DFT results

## Y-Cu-Al compound YCu₂Al₃ (No. 191)
hybrid DFT (HSE06) results
calculated energy gap: 0.00 eV

## ScLuGe₂O₇ (No. 5)
hybrid DFT (HSE06) results
calculated energy gap: 5.90 eV

## Be₂SnPbAs₄ (beryllium tin lead arsenide) (No. 82), under 3 GPa pressure
rVV10 results
remark: doubtful: the gap is so narrow that the bands may be crossed or inverted
calculated energy gap: 0.06 eV

## KTaN2 (Fd-3m)
DD-r2SCANH results
calculated energy gap: 2.85 eV
measured: KTaN2 (Pbca): band gap 2.5 eV (powder, diffuse reflectance)

## C₂₀H₈N₂S₄ (No. 4)
HSE12 results
calculated energy gap: 2.47 eV

## Zn₅MgS₄Te₂ (No. 146)
r2SCAN0 results
calculated energy gap: 3.43 eV

## NaGaO₂ (sodium gallium oxide) (No. 194), same cell size and shape as CuGaO₂
DFT (PBEsol) results
calculated energy gap: 1.76 eV

## Y₂ZnSnO₆ (yttrium zinc tin oxide) (No. 12), same cell size and shape as Y₂ZnPtO₆
hybrid DFT (HSE06) results
calculated energy gap: 4.63 eV

## monoclinic TaLaO₄
M06-SX results
calculated energy gap: 5.60 eV

## Ca-Pd-Ga-Sn compound Ca₂Pd₂GaSn₃ (No. 8), under 0.5 GPa pressure
vdW-DF-cx results
calculated energy gap: 0.00 eV

## ZnSe (zinc selenide)
hybrid DFT (HSE06) results
calculated energy gap: 2.35 eV
measured: band gap 2.7 eV (p-type)

## AlLaSiO (No. 186), under 2.5 GPa pressure
hybrid DFT (HSE06) results
calculated energy gap: 0.95 eV